Cd2SeTe in Cm, under biaxial strain of +1% in the (001) plane; bond-order (force field); atomic volume: 31.0 Å^3/atom
NbNH in Pmn2_1; PBEsol; theoretical electronic band gap: 0.00 eV
Ag3In4 in Amm2; PBE; atomic volume: 22.7 Å^3/atom
GeSb2Te4 in R-3m; SevenNet-l3i5 (machine-learned potential); ΔHf: -0.02 eV per atom [observed: formation enthalpy = -79.14 kJ/mol (layered tetradymite-like, 298 K, silver-saturated, extrapolated from 455-505 K, EMF of galvanic cells)]
La3ScO6 in R3; PBEsol; theoretical electronic band gap: 3.97 eV
GeSi5 in P-3m1; HSE06; theoretical Eg (direct): 1.496 eV
Ga3AlAs4 in I-42m, +1% biaxial strain in the (100) plane; r2SCAN; wavenumber of the lowest-lying optical phonon at the Brillouin zone centre (negative if imaginary): 84.04 1/cm
alpha-Ga2O3 in R-3c; PBE; static dielectric constant κ: 16.2 [observed: Ga2O3 (alpha, corundum, R-3c): static permittivity = 18.01 (film, along c, 300 K, infrared ellipsometry with LST relation)]
tetragonal BaTiO3 in P4mm, under biaxial strain of -0.8% in the (110) plane; LDA; energy relative to the unstrained structure: 1.583 meV atom⁻¹; average of the two in-plane principal stresses (tension taken as positive): -2.660 GPa
Ga3Al in I4/mmm; PBEsol; electronic DOS in a window of about ±0.2 eV centered on the Fermi energy: 0.416 states/eV per atom; mean carrier speed at the Fermi energy: 14.10 10⁵ m/s
AlAs, uniaxial [001] strain of +4.5%, laterally clamped; PET-MAD-S 1.6 (machine-learned potential); energy relative to the unstrained structure: 14.89 meV atom⁻¹; uniaxial tensile stress (negative in compression): 4.547 GPa
SiGe5 in I-4m2, under 4.5 GPa; PBEsol; a-axis lattice constant: 3.925 Å; unit-cell parameter c: 16.56 Å; density: 5.093 g/cm3; mean nearest-neighbour (NN) spacing: 2.392 Å; minimum first-shell distance around Ge: 2.376 Å; longest Ge–neighbour distance in the first coordination sphere: 2.413 Å